DFT results

When Ti2Co4CuRh (P4/mmm, #123) (under 10 GPa pressure) is calculated with PBEsol, the lattice constant a is 3.594 Å, the lattice constant c is 13.87 Å, the density is 9.234 g/cm³, the mean distance to the nearest neighbour is 2.478 Å, the shortest distance from Cu to its first shell of neighbours is 2.452 Å and the longest distance from Cu to its first shell of neighbours is 2.541 Å.
When MAX-phase Mo2GaC is calculated with r2SCAN, the lattice constant a is 3.063 Å, the lattice constant c is 13.07 Å, the density is 8.557 g/cm³, the mean distance to the nearest neighbour is 2.275 Å, the shortest distance from Mo to its first shell of neighbours is 2.117 Å and the longest distance from Mo to its first shell of neighbours is 2.117 Å. In experiments on it, a = 3.01, c = 13.18 Å (powder) and the density is 8.79 g/cm³ (theoretical density from lattice parameters).
When PdCu2Al3 (P4/mmm, #123) (biaxially strained by -0.8% in the (001) plane) is calculated with r2SCAN, the lattice constant a is 3.025 Å, the lattice constant c is 8.740 Å, the density is 6.528 g/cm³, the mean distance to the nearest neighbour is 2.578 Å, the shortest distance from Al to its first shell of neighbours is 2.556 Å and the longest distance from Al to its first shell of neighbours is 3.029 Å.
We ran r2SCAN on Ti3TaTl2C2 (P3m1, #156) (under 3 GPa pressure) and found that its lattice constant a is 3.139 Å, its lattice constant c is 14.12 Å, its density is 10.44 g/cm³, its mean distance to the nearest neighbour is 2.344 Å, its shortest distance from C to its first shell of neighbours is 2.115 Å and its longest distance from C to its first shell of neighbours is 2.185 Å.
We ran r2SCAN on In6GaAlN8 (P3m1, #156) (biaxially strained by +2.4% in the (0001) plane) and found that its lattice constant a is 7.051 Å, its lattice constant c is 5.482 Å, its density is 6.316 g/cm³, its mean distance to the nearest neighbour is 2.026 Å, its shortest distance from N to its first shell of neighbours is 1.885 Å and its longest distance from N to its first shell of neighbours is 2.210 Å.
We ran r2SCAN on Sc6CN2 (C2/m, #12) and found that its lattice constant a is 14.28 Å, its lattice constant b is 3.257 Å, its lattice constant c is 6.569 Å, its density is 3.470 g/cm³, its mean distance to the nearest neighbour is 2.233 Å and its β of the conventional cell is 104.1 °.
When EuGe2-type barium disilicide (ε_[1-100] = -2%, uniaxial) is calculated with r2SCAN, the lattice constant a is 4.000 Å, the lattice constant c is 5.402 Å, the density is 4.236 g/cm³, the mean distance to the nearest neighbour is 2.709 Å, the shortest distance from Si to its first shell of neighbours is 2.412 Å and the longest distance from Si to its first shell of neighbours is 2.433 Å. Experiment gives BaSi2 (high-pressure form, EuGe2 type, P-3m1) a density of 4.26 g/cm³. Experiment gives unstrained BaSi2 (P-3m1) a = 4.047, c = 5.33 Å (experimental value quoted from Evers).
When Pb5SSe3Te (I4mm, #107) is calculated with r2SCAN, the lattice constant a is 4.394 Å, the lattice constant c is 31.43 Å, the density is 7.838 g/cm³ and the mean distance to the nearest neighbour is 2.956 Å.
When cubic perovskite BaNbO3 (Pm-3m) (at 6 GPa) is calculated with r2SCAN, the lattice constant a is 4.058 Å, the density is 6.912 g/cm³, the mean distance to the nearest neighbour is 2.197 Å, the shortest distance from Ba to its first shell of neighbours is 2.870 Å, the longest distance from Ba to its first shell of neighbours is 2.870 Å and the change in volume is -2.994 %. Experimentally, BaNbO3 (perovskite, Pm-3m) at ambient pressure has a = 4.085 Å (first of two samples, powder diffraction).
When Bi2SO5 (P1, #1) (under 5 GPa pressure) is calculated with HSE06, the lattice constant a is 4.088 Å, the lattice constant b is 4.088 Å, the lattice constant c is 6.840 Å, the density is 8.225 g/cm³, the mean distance to the nearest neighbour is 1.846 Å and the shortest distance from S to its first shell of neighbours is 1.499 Å.
We ran r2SCAN+D3(BJ) on Zr4S5Se2Te (P3m1, #156) (under 2 GPa pressure) and found that its lattice constant a is 3.604 Å, its lattice constant c is 24.56 Å, its density is 4.874 g/cm³, its mean distance to the nearest neighbour is 2.626 Å, its shortest distance from Se to its first shell of neighbours is 2.678 Å and its longest distance from Se to its first shell of neighbours is 2.678 Å.
When NaHf2Cl6 (P-31m, #162) is calculated with r2SCAN, the lattice constant a is 6.018 Å, the lattice constant c is 6.939 Å, the density is 4.522 g/cm³ and the mean distance to the nearest neighbour is 2.566 Å.
When Pd5AuSn3 (P63/mcm, #193) (under 2.5 GPa pressure) is calculated with r2SCAN, the lattice constant a is 7.918 Å, the lattice constant c is 5.594 Å, the density is 11.87 g/cm³ and the mean distance to the nearest neighbour is 2.678 Å.
We ran HSE06+D3 on C4H6N4O3Se2 (P-1) (at 2 GPa) and found that its lattice constant a is 5.277 Å, its lattice constant b is 8.678 Å, its lattice constant c is 9.172 Å, its density is 2.680 g/cm³, its mean distance to the nearest neighbour is 1.257 Å and its shortest distance from O to its first shell of neighbours is 1.236 Å.
We ran HSE06 on Ga6AlPSb6 (Imm2, #44) (biaxially strained by -2% in the (001) plane) and found that its lattice constant a is 4.189 Å, its lattice constant b is 29.34 Å, its lattice constant c is 6.133 Å, its density is 5.317 g/cm³, its mean distance to the nearest neighbour is 2.556 Å and its shortest distance from P to its first shell of neighbours is 2.386 Å.
When LaY3Zn3Ga (R3m, #160) (ordered R3m structure with 50% unlike-atom pairs) is calculated with r2SCAN, the lattice constant a is 5.106 Å, the lattice constant c is 25.19 Å, the density is 5.881 g/cm³ and the mean distance to the nearest neighbour is 3.095 Å.
We ran r2SCAN on X2 phase yttrium orthosilicate (biaxially strained by +0.5% in the (010) plane) and found that its lattice constant a is 14.51 Å, its lattice constant b is 6.725 Å, its lattice constant c is 10.48 Å, its density is 4.389 g/cm³, its mean distance to the nearest neighbour is 1.849 Å and its shortest distance from Si to its first shell of neighbours is 1.619 Å. Measurements on Y2SiO5 (C2/c) find a = 14.406, b = 6.728, c = 10.421 Å (diffraction, on the paper's own axes). Measurements on unstrained Y2SiO5 (C2/c) find a density of 4.44 g/cm³ (single crystal, X-ray density, X-ray diffraction).
When MgZrTe2 (P63/mmc, #194) (under 0.5 GPa pressure) is calculated with HSE06, the lattice constant a is 4.028 Å, the lattice constant c is 14.09 Å, the density is 6.222 g/cm³, the mean distance to the nearest neighbour is 2.907 Å, the shortest distance from Zr to its first shell of neighbours is 2.936 Å and the longest distance from Zr to its first shell of neighbours is 2.936 Å.
We ran r2SCAN on Ti3CoPd2Ge3 (Amm2, #38) and found that its lattice constant a is 3.729 Å, its lattice constant b is 11.36 Å, its lattice constant c is 6.321 Å, its density is 7.854 g/cm³, its mean distance to the nearest neighbour is 2.476 Å and its shortest distance from Ti to its first shell of neighbours is 2.630 Å.
We ran r2SCAN on BaRh3Sn2 (P6/mmm, #191) (biaxially strained by -1% in the (11-20) plane) and found that its lattice constant a is 6.045 Å, its lattice constant c is 3.924 Å, its density is 9.055 g/cm³, its mean distance to the nearest neighbour is 2.768 Å, its shortest distance from Ba to its first shell of neighbours is 3.471 Å and its longest distance from Ba to its first shell of neighbours is 3.924 Å.
When MgCu2F12 (P-4m2, #115) (under 1 GPa pressure) is calculated with r2SCAN+D3(BJ), the lattice constant a is 5.551 Å, the lattice constant c is 5.982 Å, the density is 3.417 g/cm³, the mean distance to the nearest neighbour is 1.805 Å, the shortest distance from Cu to its first shell of neighbours is 1.738 Å and the longest distance from Cu to its first shell of neighbours is 1.788 Å.
When Pd2Au8InSn (P-1, #2) (biaxially strained by -1.5% in the (001) plane) is calculated with r2SCAN, the lattice constant a is 5.171 Å, the lattice constant b is 6.218 Å, the lattice constant c is 7.188 Å, the density is 15.87 g/cm³, the mean distance to the nearest neighbour is 2.803 Å and the shortest distance from Sn to its first shell of neighbours is 2.790 Å.
We ran r2SCAN on CoCu3Al6 (P3m1, #156) (ε_[1-100] = -0.5%, uniaxial) and found that its lattice constant a is 4.066 Å, its lattice constant c is 9.830 Å, its density is 4.839 g/cm³, its mean distance to the nearest neighbour is 2.417 Å, its shortest distance from Co to its first shell of neighbours is 2.377 Å and its longest distance from Co to its first shell of neighbours is 2.761 Å.
When MnFe6Ge6 (P6/mmm, #191) (ε_[11-20] = +1%, uniaxial) is calculated with r2SCAN, the lattice constant a is 5.012 Å, the lattice constant c is 8.095 Å, the density is 7.737 g/cm³, the mean distance to the nearest neighbour is 2.522 Å, the shortest distance from Mn to its first shell of neighbours is 2.737 Å and the longest distance from Mn to its first shell of neighbours is 3.233 Å.
When K2TaNbO6 (Cm, #8) (ε_[001] = -1%, uniaxial) is calculated with r2SCAN, the lattice constant a is 5.699 Å, the lattice constant b is 5.684 Å, the lattice constant c is 7.917 Å, the density is 5.803 g/cm³, the mean distance to the nearest neighbour is 2.090 Å and the shortest distance from O to its first shell of neighbours is 1.879 Å.
We ran r2SCAN on V6MoFe (P4/mmm, #123) and found that its lattice constant a is 4.180 Å, its lattice constant c is 5.971 Å, its density is 7.282 g/cm³, its mean distance to the nearest neighbour is 2.554 Å and its shortest distance from Mo to another atom is 2.598 Å.
When Sr2Os4GeP3 (Amm2, #38) (under 12 GPa pressure) is calculated with r2SCAN, the lattice constant a is 5.773 Å, the lattice constant b is 5.773 Å, the lattice constant c is 9.931 Å, the density is 11.05 g/cm³, the mean distance to the nearest neighbour is 2.484 Å and the shortest distance from Os to its first shell of neighbours is 2.305 Å.
When WCl3Br (C2/m, #12) (under 0.5 GPa pressure) is calculated with r2SCAN+D3(BJ), the lattice constant a is 11.93 Å, the lattice constant b is 6.589 Å, the lattice constant c is 7.970 Å, the density is 5.169 g/cm³, the mean distance to the nearest neighbour is 2.378 Å and the shortest distance from Br to its first shell of neighbours is 2.652 Å.
When BaAu (Pnma, #62) is calculated with PBEsol, the lattice constant a is 8.288 Å, the lattice constant b is 4.898 Å, the lattice constant c is 6.348 Å, the density is 8.615 g/cm³ and the mean distance to the nearest neighbour is 3.195 Å. Experimentally, it has a = 8.331, b = 4.931, c = 6.393 Å (diffraction, on the paper's own axes).
When CaLaPt2Ni6B2 (P6/mmm, #191) (biaxially strained by +1% in the (0001) plane) is calculated with r2SCAN, the lattice constant a is 5.208 Å, the lattice constant c is 6.985 Å, the density is 9.544 g/cm³, the mean distance to the nearest neighbour is 2.271 Å, the shortest distance from La to its first shell of neighbours is 3.007 Å and the longest distance from La to its first shell of neighbours is 3.007 Å.
When LaScCu2Ni2 (P-3m1, #164) is calculated with r2SCAN, the lattice constant a is 4.152 Å, the lattice constant c is 6.991 Å, the density is 6.816 g/cm³ and the mean distance to the nearest neighbour is 2.591 Å.
When Ta8Hg (I4/mmm, #139) is calculated with r2SCAN, the lattice constant a is 9.759 Å, the lattice constant c is 3.458 Å, the density is 16.62 g/cm³, the mean distance to the nearest neighbour is 2.845 Å, the shortest distance from Hg to its first shell of neighbours is 2.920 Å and the longest distance from Hg to its first shell of neighbours is 3.458 Å.